DFT results

Formula & Symmetry & Case & measured & Functional & Remark & Result \\
\hline
tetragonal Sn7Pd5 & #107 & neutral O_i, supercell size: 36 atoms, chemical potential limit: Sn-rich & - & PBEsol & - & E_f -1.31 eV \\
orthorhombic SnRhCoSc & #47 & - & - & MACE-MPA-0 (machine-learned potential) & - & G_Hill 50.37 GPa; E_Hill 133.1 GPa; mixing energy relative to ScCo2Sn and ScRh2Sn in the P4/mmm structure 21.08 meV per atom; Poisson's ratio (Hill) 0.321; polycrystalline P-wave velocity 4.744 km/s; v_t (polycrystal) 2.436 km/s \\
monoclinic Zr6C5 & #12 & Ge_C (site 1 of 3), 1 out of 15 & - & TM & doubtful: it includes the strain energy of another functional's geometry & substitution energy E_sub 2.61 eV \\
tetragonal Ga2Zr2Hf & #127 & Zn_Ga, 1 out of 12 & - & MACE-MPA-0 (machine-learned potential) & - & substitution energy E_sub 1.00 eV \\
orthorhombic Mo2S3Se & #26 & - & - & N12-SX & - & calculated minimum vertical band gap 2.036 eV \\
(101)-oriented tetragonal Cu2MoTi3 surface & #123 & film thickness 11.8 Å & - & r2SCAN+SOC & - & surface formation energy 2.39 J/m2 \\
(010)-oriented monoclinic AlGaNSb surface & #9 & film thickness 7.5 Å & - & MS1 & doubtful: it includes the strain energy of another functional's geometry & surface formation energy 0.60 J/m2 \\
(11-20)-oriented trigonal PtCo2Te6 surface & #162 & film thickness 13.4 Å & - & PBEsol & - & WF 4.90 eV \\
anti-K2NiF4-type K4OBr2 & - & neutral H_i, 35-atom cell, chemical potentials of the pure elements & - & LDA & doubtful: it includes the strain energy of another functional's geometry & E_f -0.53 eV \\
monoclinic Y5LaN6 & #12 & - & - & optB88-vdW & - & calculated HOMO-LUMO energy gap ΔE_HL 0.187 eV \\
InAlGaP2As & C2 & - & - & GFN1-xTB (tight binding) & - & polycrystalline P-wave velocity 5.082 km/s; v_t (polycrystal) 2.635 km/s; Debye temperature from elastic constants 307.4 K \\
(11-20)-oriented rhombohedral Mo3Ti2 surface & #166 & film thickness 11.0 Å & - & HSE06 & - & mean density of states in a window of roughly ±0.2 eV centred on E_F 0.737 states/eV per atom \\
orthorhombic Fe10Cr3V & #38 & - & - & MACE-MPA-0 (machine-learned potential) & - & v_t (polycrystal) 3.411 km/s; Debye temperature from elastic constants 495.2 K \\
orthorhombic silver thiophosphate (Ag3PS4) & #31 & - & band gap 2.43 eV (powder, diffuse reflectance) & LDA & - & calculated width of the largest electronic gap close to E_F 0.796 eV; calculated HOMO-LUMO energy gap ΔE_HL 0.796 eV \\
tetragonal Pd12Hf3Mg & #123 & neutral Va_Hf (site 2 of 2), 32-atom supercell & - & PBEsol & doubtful & mean density of states in a window of roughly ±0.4 eV centred on E_F 0.650 states/eV per atom \\
tetragonal Sn2BeMgP4 & #82 & - & - & PBEsol & - & formation energy from the elements -0.24 eV/atom \\
(11-20)-oriented rhombohedral ZnCd3STe3 surface & #160 & film thickness 11.0 Å & - & LDA & - & CBM depth below vacuum 4.24 eV \\
PdAu4Ag3 & I4/mmm & - & - & r²SCAN & - & mean density of states in a window of roughly ±0.2 eV centred on E_F 0.298 states/eV per atom \\
monoclinic Al3Ga3AsSb5 & #6 & - & - & HSE06 & - & calculated width of the largest electronic gap close to E_F 0.968 eV; calculated HOMO-LUMO energy gap ΔE_HL 0.968 eV \\
MgZn3Ge2O8 & R-3m & - & - & HSE06 & - & m_e* 0.28 m_0 \\
orthorhombic ZnHg3CdTe5 & #44 & - & - & PBEsol & - & volume 33.1 Å³/atom \\
monoclinic STO (SrTiO3) & #11 & (100) surface, film thickness 16.1 Å & SrTiO3 (Pm-3m): electron affinity 3.9 eV & PBEsol & - & CBM depth below vacuum 2.23 eV \\
rhombohedral gallium(II) sulfide (GaS) & #166 & - & GaS (3-layer polytype, R-3m): band gap 2.55 eV (film, room-temperature photoluminescence) & rMS-RPBEl & - & calculated width of the largest electronic gap close to E_F 1.964 eV; calculated HOMO-LUMO energy gap ΔE_HL 1.964 eV \\
monoclinic CaK3HP2O8 & #12 & Si_P, 1 out of 8 & - & PBEsol & - & total magnetic moment per cell 0.965 μB; max. atomic spin moment m_s 0.173 μB \\
(100)-oriented tetragonal SnLaO surface & #129 & film thickness 8.1 Å & - & HSEsol & - & mean density of states in a window of roughly ±0.2 eV centred on E_F 0.188 states/eV per atom \\
(100)-oriented tetragonal ReCs2FBr5 surface & #107 & film thickness 3.7 Å & - & HISS & not the ground state & calculated E_gap 3.79 eV \\
monoclinic barium iridate (BaIrO3) & #15 & Bi_Ba (10-fold site), 1 out of 6 & - & PBEsol & - & substitution energy E_sub 4.32 eV \\
tetragonal cadmium indate (CdIn2O4) & #141 & - & - & AK13 & - & calculated width of the largest electronic gap close to E_F 2.359 eV; calculated HOMO-LUMO energy gap ΔE_HL 2.359 eV \\
(010)-oriented orthorhombic SnAg2Pd3 surface & #65 & film thickness 12.3 Å & - & PBEsol & - & WF 4.57 eV \\
orthorhombic FeCr3B2 & #42 & - & - & r²SCAN & doubtful & mean density of states in a window of roughly ±0.4 eV centred on E_F 0.600 states/eV per atom; DOS spin polarization near E_F -30.55 %; max. atomic spin moment m_s 2.216 μB \\
monoclinic MnLi2TeO6 & #5 & neutral Va_Li (6-fold site), 30-atom cell, chemical potentials of the pure elements & - & r²SCAN & - & E_f 4.46 eV \\
rhombohedral Y3LaCa3Te8 & #166 & Sc_Y, 1 out of 6 & - & HSEsol & - & mean density of states in a window of roughly ±0.4 eV centred on E_F 0.287 states/eV per atom \\